First-principles data

Task: estimate the DFT-HSE06 result for CrVP₂O₈F₂ (P-1, #2) (remark: doubtful).
Answer: calculated largest spacing between adjacent energy levels near the Fermi level 1.010 eV

Task: estimate the DFT-r2SCAN result for Au at the Cu position in CZTS (I-42m, #121) (1 in 10).
Answer: calculated largest spacing between adjacent energy levels near the Fermi level 0.398 eV and calculated ε(lowest unoccupied) − ε(highest occupied) 0.398 eV

Task: estimate the DFT-HSE06 result for Rb at the Ba position in BaAgCrTe₃ (barium silver chromium telluride) (P2₁/m, #11) (1 in 4) (remark: doubtful: the moment doesn't fit the electron count, so bands are partly filled on this k-mesh).
Answer: calculated largest spacing between adjacent energy levels near the Fermi level 0.314 eV, calculated ε(lowest unoccupied) − ε(highest occupied) 0.000 eV, net μ_spin per cell 11.5 μ_B and maximum local spin moment 3.450 μ_B

Task: estimate the DFT-HSE06 result for Pt substituting for Zn in ilmenite-type ZnSiO3 (R-3) (25% Pt).
Answer: calculated largest spacing between adjacent energy levels near the Fermi level 3.094 eV, calculated ε(lowest unoccupied) − ε(highest occupied) 3.094 eV, net μ_spin per cell 2 μ_B and maximum local spin moment 1.318 μ_B

Q: What does DFT-HSE06 give for a neutral Na-site vacancy in CsNa₂CuO₂ (cesium sodium copper oxide) (I4/mmm, #139) (30-atom cell)?
A: The calculated largest spacing between adjacent energy levels near the Fermi level is 3.153 eV, the calculated ε(lowest unoccupied) − ε(highest occupied) is 0.000 eV, the net μ_spin per cell is 1 μ_B and the maximum local spin moment is 0.103 μ_B.

Q: What does HISS give for As at the S position (site 2 of 10) in Hf₂Zr₂VS₁₀ (hafnium zirconium vanadium sulfide) (P3m1, #156) (1 in 30) (remark: doubtful: the moment doesn't fit the electron count, so bands are partly filled on this k-mesh)?
A: The calculated largest spacing between adjacent energy levels near the Fermi level is 0.650 eV, the calculated ε(lowest unoccupied) − ε(highest occupied) is 0.000 eV, the net μ_spin per cell is 3 μ_B and the maximum local spin moment is 1.900 μ_B.

Measurements on ScSbNi2O6 (R3) find an ordered moment of 1.87 μB (for Ni, in a helical model with equal moments, at 1.7 K, by neutron diffraction, on a powder).
Task: estimate the DD-RSH-CAM result for ScSbNi₂O₆ (R3, #146).
Answer: calculated largest spacing between adjacent energy levels near the Fermi level 5.271 eV, calculated ε(lowest unoccupied) − ε(highest occupied) 5.271 eV and maximum local spin moment 1.811 μ_B

Experiment gives undoped Ag3PS4 (Pmn21) a band gap of 2.43 eV (powder, diffuse reflectance).
Q: What does M08-SO give for Mo at the P position in silver thiophosphate (Pmn2₁, #31) (1 in 4) (remark: doubtful)?
A: The calculated largest spacing between adjacent energy levels near the Fermi level is 3.729 eV.

Task: estimate the DFT-HSE06 result for a neutral O-site vacancy (site 4 of 4) in cobalt pyrophosphate (P2₁/c, #14) (44-atom cell) (remark: not the ground state).
Answer: calculated largest spacing between adjacent energy levels near the Fermi level 3.964 eV, calculated ε(lowest unoccupied) − ε(highest occupied) 3.964 eV, net μ_spin per cell 24 μ_B and maximum local spin moment 2.723 μ_B

Task: estimate the DFT-PBEsol result for Sr substituting for La in LaInO3 (P63/mmc) (1 in 6).
Answer: calculated largest spacing between adjacent energy levels near the Fermi level 2.168 eV and calculated ε(lowest unoccupied) − ε(highest occupied) 0.000 eV

Task: estimate the DFT-r2SCAN result for Rb₂NaAlH₆ (rubidium sodium aluminum hydride) (Fm-3m, #225).
Answer: calculated largest spacing between adjacent energy levels near the Fermi level 2.869 eV and calculated ε(lowest unoccupied) − ε(highest occupied) 2.869 eV

Task: estimate the DFT-PBEsol result for S substituting for Te (next to 1 Cd, 2 Hg and 1 Mg) in MgCd2HgTe4 (Pm) (1 in 16).
Answer: calculated largest spacing between adjacent energy levels near the Fermi level 0.386 eV and calculated ε(lowest unoccupied) − ε(highest occupied) 0.386 eV